Simulation summary

DFT (r2SCAN) gives TaOBr3 (P21/m) a calculated direct band gap of 2.68 eV.
DFT (r2SCAN) gives SmTm9Bi2Pt2Sn7Ge2SiO42 (C2/m) a mass per unit volume of 8.68 g cm⁻³ and an energy relative to competing phases of 41 meV/atom.
Boltzmann equation in PET-MAD, on a structure that the potential relaxed and DFT didn't gives BeSiF6 (R-3) (temperature: 300) an average lattice thermal conductivity at 300 K from the Boltzmann transport equation with a machine-learned potential of 5.01 W/m-K, a κL along the highest-κL direction (BTE, MLIP, 300 K) of 6.08 W/m-K, a LTC in the most thermally resistive direction at 300 K from the phonon Boltzmann equation with MLIP force constants of 4.48 W/m-K, a MLIP-based Boltzmann-transport lattice thermal conductivity anisotropy (highest/lowest direction) at 300 K of 1.36, a mean phonon thermal conductivity κph at 300 K for isotopically pure material (Boltzmann transport, machine-learned force field) of 5.02 W/m-K and a MLIP-predicted mean relative line width of the phonon modes at 300 K from the Peierls-Boltzmann equation of 6.26 %.
hybrid DFT (HSE06) gives tungsten(IV) oxide (#225) a calculated E_gap of 2.21 eV.
DFT (r2SCAN) predicts that K2AgAlSbAs (C2/m) has an E_f of -0.52 eV atom⁻¹.
DFT (r2SCAN) gives Ta3Al2C (P4132) a bulk modulus of 219 GPa.
DFT (r2SCAN) predicts that BeRaS4Si (#82) has a mass per unit volume of 3.96 g cm⁻³, an energy relative to competing phases of 8 meV/atom and an E_coh per atom of 4.53 eV atom⁻¹.
DFT (r2SCAN) predicts that CoSeTi (#216) (no spin) has a calculated E_gap of 0.00 eV.
r2SCAN, at 300 K with vibrations gives Al12Hf8Ta5Ti3 (#183) a r2SCAN volume at 300 K including vibrational effects of 17.78 Å³ per atom.
r2SCAN+rVV10 predicts that the (001) surface of TlGeTe2 (P21/c) has a surface energy γ of 0.26 J/m².
r2SCAN+rVV10 predicts that HfZrBr8 (P2) has an E_f of -1.58 eV atom⁻¹.
DFT (r2SCAN) predicts that monoclinic V6C5 (C2/m) has an atomic volume of 9.7 Å³ per atom. Measurements on V6C5 (P3112) find a volume of 9.79 Å³/atom (diffraction).
DFT (r2SCAN) predicts that AlMg2NaSe4 (#31) has an atomic volume of 26.5 Å³ per atom.
hybrid DFT (HSE06) predicts that GeSSnTe (#160) has a calculated direct band gap of 0.66 eV.
r2SCAN+rVV10 predicts that NaO6SbTe (#150) has an E_f of -1.49 eV atom⁻¹.
r2SCAN+rVV10 predicts that Bi2S2Se(100) (#62) has a surface energy γ of 0.26 J/m².
r2SCAN, at 300 K with vibrations gives aluminium a r2SCAN volume at 300 K including vibrational effects of 16.21 Å³ per atom. Experimentally, it has a volume of 16.41 Å³/atom (diffraction).
Boltzmann equation in r2SCAN gives CaSnO3 (R-3) (temperature: 500) an average lattice thermal conductivity at 500 K from the Boltzmann transport equation with r2SCAN of 6.76 W/m-K, a smallest principal value of the lattice thermal conductivity tensor at 500 K from the Boltzmann transport equation with r²SCAN of 5.23 W/m-K, a ratio of largest to smallest principal lattice thermal conductivity at 500 K from the phonon Boltzmann equation at the r²SCAN level of 1.44, a mean relative phonon linewidth at 500 K (BTE, r2SCAN) of 2.75 % and a fractional contribution of intermode tunnelling to κph at T = 500 K from the phonon Boltzmann equation in r2SCAN of 6.25 %.
r2SCAN+U predicts that Tl3MoBrF5 (Cm) has a mass per unit volume of 6.66 g cm⁻³ and an energy relative to competing phases of 42 meV/atom.
DFT (r2SCAN) gives Ag6CaGe4Mg2O12 (#12) a modulus of rigidity (G) of 57 GPa and a Young's modulus of 148 GPa.
r2SCAN+U predicts that K2O7Ti3 (#11) has a modulus of rigidity (G) of 43 GPa and a Young's modulus of 112 GPa.
DFT (r2SCAN) gives orthorhombic tricopper germanide a mass per unit volume of 8.86 g cm⁻³, an energy relative to competing phases of 10 meV/atom, an E_coh per atom of 3.88 eV atom⁻¹ and a DOS at the Fermi level of 0.26 per eV per atom.
hybrid DFT (HSE06) predicts that monoclinic copper monoxide (#15) has an E_f of -0.71 eV atom⁻¹. In the lab, CuO (C2/c) shows a formation enthalpy of -155 kJ/mol (monoclinic, 298 K).
DFT (r2SCAN) gives CaYCu2O4 (I4/mmm) a mass per unit volume of 5.68 g cm⁻³, an energy relative to competing phases of 141 meV/atom, an E_coh per atom of 5.34 eV atom⁻¹ and a DOS at the Fermi level of 0.13 per eV per atom.
DFT (r2SCAN) gives Ag6GeO8S (#141) a luminous transmittance in daylight (10 nm film) of 78 %, a negative of the ratio of the real to the imaginary part of the permittivity at 633 nm of 0.00, a power reflection coefficient at 633 nm of 19 %, a reflectance contrast between polarisations at 633 nm of 2 points, an avg. imaginary dielectric constant from band-to-band transitions (800–2500 nm) of 0.5 and a mean absorption cross section per unit volume of a small sphere in water at wavelengths from 700 to 1350 nm of 1.4 μm² per μm³.
DFT (r2SCAN) gives CrMoN4 (#187) an E_f of -0.33 eV atom⁻¹.
hybrid DFT (HSE06) gives ordered Mg0.25Hg0.75As4 (#1) a calculated E_gap of 0.99 eV.
r2SCAN+U gives barium molybdate(VI) (#14) a mass per unit volume of 4.77 g cm⁻³. As measured, BaMoO4 (scheelite, I41/a) has a density of 4.975 g/cm³.
DFT (r2SCAN) predicts that the (0001) surface of Ti6Ge2N9 (R-3m) has a WF of 5.29 eV.
vdW-DF-cx gives BeC2Li3 (#8) a calculated E_gap of 0.00 eV.
hybrid DFT (HSE06) gives CsSe3YZn (#63) a calculated direct band gap of 3.13 eV. When it is measured, the band gap is 2.41 eV (orthorhombic, single crystal, (010) face).
r2SCAN+rVV10 predicts that BaCeAsP (F-43m) has a mass per unit volume of 5.36 g cm⁻³, an energy relative to competing phases of 58 meV/atom and an E_coh per atom of 4.76 eV atom⁻¹.